Calculated properties

According to PET-OMat-S (machine-learned potential), CdZnTe2 (Pna21) (-2.4% uniaxial strain along [001]) has an atomic volume of 32.4 A^3/atom. According to hybrid DFT (HSE06), TiRuRhAl (F-43m) has an atomic volume of 13.6 A^3/atom. According to DFT (r2SCAN), R-Nb2O5 (+1.5% (100) biaxial strain) has an atomic volume of 14.3 A^3/atom. As measured, unstrained Nb2O5 (C2/m) has a volume of 14.64 Å³/atom (diffraction). According to PET-MAD-S 1.6 (machine-learned potential), rhombohedral Po has an atomic volume of 36.8 A^3/atom. Experimentally, it has a volume of 36.61 Å³/atom (diffraction). At the DFT-PBEsol level, AgPtCu2 (P2/c) (+1% (001) biaxial strain) shows an atomic volume of 14.0 A^3/atom. According to hybrid DFT (HSE06), TaMoCo (I4mm) (remark: doubtful) has an atomic volume of 15.2 A^3/atom. According to GFN1-xTB (tight binding), Cu6Sn (R-3m) (+1.5% (10-10) biaxial strain) has an atomic volume of 14.2 A^3/atom. According to GFN1-xTB (tight binding), B2Al5P7 (R3m) has an atomic volume of 18.8 A^3/atom. At the r2SCAN+SOC level, Hf2NbIn (Cmcm) shows an atomic volume of 20.6 A^3/atom. According to DFT (r2SCAN), TiAu3 (Pmmn) has an atomic volume of 16.9 A^3/atom. At the hybrid DFT (HSE06) level, hcp Nb (P63/mmc) shows an atomic volume of 18.3 A^3/atom. Experimentally, Nb (Im-3m) has a volume of 18.07 Å³/atom (diffraction). According to HSE06+D3, C4F6 (R-3m) (at 1.5 GPa) has an atomic volume of 12.3 A^3/atom.